First-principles data

RhCs4O4(100) surface [I4/m], t_film = 4.3 Å / WC (remark: not the ground state) / max. atomic spin moment ms: 1.484 μB
Ga4In3P6As [Imm2], Se_{P} center (site 3 of 6), 1-in-12 replacement / DFT (LDA) (remark: doubtful: it includes the strain energy of another functional's geometry) / ΔE_sub: 0.50 eV
AlInBeSe4 [I-4], neutral V_{Be} center, pure-element reservoirs, 56-atom supercell / DFT (PBEsol) / E_f: 2.98 eV
Ni7Ir3(110) surface [C2/m], t_film = 10.4 Å / SevenNet-l3i5 (machine-learned potential) / surface formation energy: 2.85 J/m²
NiCo2Ta(100) surface [I-4m2], t_film = 7.2 Å / DFT (PBEsol) / surface formation energy: 3.15 J/m²
GaAlAg6Mg8 [I4/mmm] / r²SCAN+rVV10 (remark: doubtful: the cell and its end members may not have kept one structure) / energy relative to the composition-weighted average of Mg4Ag3Ga and Mg4Ag3Al in their P4/mmm forms: 2.194 meV atom⁻¹
Cu6Pt5Ni3Co2 [P1] / MACE-MPA-0 (machine-learned potential) / G_VRH: 64.84 GPa / Hill Young's modulus EH: 173.5 GPa / frequency of the highest optical mode at Γ in the computed cell: 225.8 cm⁻¹ / energy relative to the composition-weighted average of CoNi4Cu3 and CoPt4Cu3 in their Cm forms: -14.76 meV atom⁻¹ / Hill-averaged Poisson ratio: 0.338 / polycrystalline longitudinal elastic wave velocity vl: 4.490 km s⁻¹
BaSrSeTe [R3m], (11-20) surface, 7.0 Å film / DFT (r2SCAN) / EA: 2.34 eV
Al2Zn4Sc3(001) surface [C2/m], t_film = 14.5 Å / DFT (r2SCAN) / DOS within ~0.2 eV of EF: 0.507 states/eV per atom
Ti3Si [Pm-3n], neutral Si vacancy, 32-atom cell, Si-rich / DFT (r2SCAN) / E_f: 4.45 eV
TiSe [P-6m2] / DFT (r2SCAN) / volume: 17.1 Å3/atom; vs lab value: TiSe (P63/mmc): volume = 17.06 Å³/atom (diffraction)
ZnFe4Ta [F-43m], neutral V_{Zn} center, cell size N_atoms = 24 / DFT (r2SCAN) / DOS within ~0.4 eV of EF: 0.735 states/eV per atom / spin polarisation near the Fermi level: -20.21 % / net spin magnetic moment per cell: 27.69 μB / max. atomic spin moment ms: 2.219 μB
HfTeH2 [R3m] / MS0 / hole eff. mass (directional harmonic avg.): 0.267 m_e
Ni5Pt4Fe4 [P-1] / DFT (r2SCAN) / DOS within ~0.4 eV of EF: 0.596 states/eV per atom / spin polarisation near the Fermi level: -55.25 % / max. atomic spin moment ms: 3.306 μB
AsP [P3m1], isolated sheet, 2-layer-thick film / DFT (LDA) / energy of cleavage: 0.35 J/m²
TlSr(110) surface [Pm-3m], t_film = 17.0 Å / PET-OMat-S (machine-learned potential) / surface formation energy: 0.34 J/m²
Sc2YO4 [Cmcm], neutral V_{O} center (next to 4 Sc), pure-element reservoirs, 42-atom supercell / DFT (PBEsol) / E_f: 6.29 eV
Ga2In2Mg7 [C2/m], Pb_{In} center, 1-in-6 replacement / rev-vdW-DF2 / DOS within ~0.4 eV of EF: 0.365 states/eV per atom
Mo2W3Nb(101) surface [P4/mmm], t_film = 12.0 Å / hybrid DFT (HSE06) (remark: doubtful: it includes the strain energy of another functional's geometry) / surface formation energy: 3.82 J/m²
wolframite-type InVO4 [P2/c], Na substituting for In, 1 in 4 / DFT (r2SCAN) (remark: doubtful) / net spin magnetic moment per cell: 2 μB / max. atomic spin moment ms: 0.680 μB
MoPtPdNi [P4mm] / DFT (PBEsol) / elastic-constant Debye temperature TD: 371.0 K
Co5PtNi2 [Cm] / PET-OMat-S (machine-learned potential) / G_VRH: 96.88 GPa / Hill Young's modulus EH: 249.0 GPa / Hill-averaged Poisson ratio: 0.285 / polycrystalline longitudinal elastic wave velocity vl: 5.440 km s⁻¹ / speed of sound (shear waves, polycrystal): 2.984 km s⁻¹ / elastic-constant Debye temperature TD: 437.8 K
MgLaCu2Ga2 [C2/m] / DFT (PBEsol) (remark: doubtful: it relaxed to a cell whose proportions differ from the given one's by over 8%) / DOS within ~0.4 eV of EF: 0.583 states/eV per atom
PtMg2Sr(11-20) surface [R3m], t_film = 13.8 Å / DFT (PBEsol) / work function Φ: 3.06 eV
Cu6Pd6Y [C2/m], neutral V_{Cu} center (site 1 of 2), pure-element reservoirs, 26-atom supercell / hybrid DFT (HSE06) (remark: doubtful: it includes the strain energy of another functional's geometry) / E_f: 1.12 eV
Hg2MgTe3 [Imm2], Zn_{Mg} center, 1-in-5 replacement / BEEF-vdW / calculated energy separation between the highest filled and lowest empty states: 0.187 eV
Al6ZnMgEu2 [C222] / DFT (r2SCAN) / energy relative to the composition-weighted average of EuMgAl3 and EuZnAl3 in their I-4m2 forms: 4.019 meV atom⁻¹ / Hill-averaged Poisson ratio: 0.211 / polycrystalline longitudinal elastic wave velocity vl: 5.126 km s⁻¹ / speed of sound (shear waves, polycrystal): 3.103 km s⁻¹ / elastic-constant Debye temperature TD: 368.1 K
zinc-blende HgTe, Fe_{Hg} center, 1-in-16 replacement / DFT (PBEsol) (remark: doubtful: the moment doesn't fit the electron count, so bands are partly filled on this k-mesh) / net spin magnetic moment per cell: 3.848 μB / max. atomic spin moment ms: 2.968 μB
GaInPAs [P-4m2], neutral P_{As} center, pure-element reservoirs, 32-atom supercell / hybrid DFT (HSE06) / E_f: -0.03 eV
In3Al2PSb4 [Cm], (010) surface, 6.6 Å film / DFT (r2SCAN) / EA: 4.58 eV
CuPt2Ti(110) surface [P4/mmm], t_film = 4.6 Å / DFT (PBEsol) / DOS within ~0.2 eV of EF: 0.412 states/eV per atom
Ga6InSb7 [P1], neutral V_{Sb} center (site 1 of 7), pure-element reservoirs, 28-atom supercell / hybrid DFT (HSE06) (remark: doubtful: it includes the strain energy of another functional's geometry) / E_f: 3.05 eV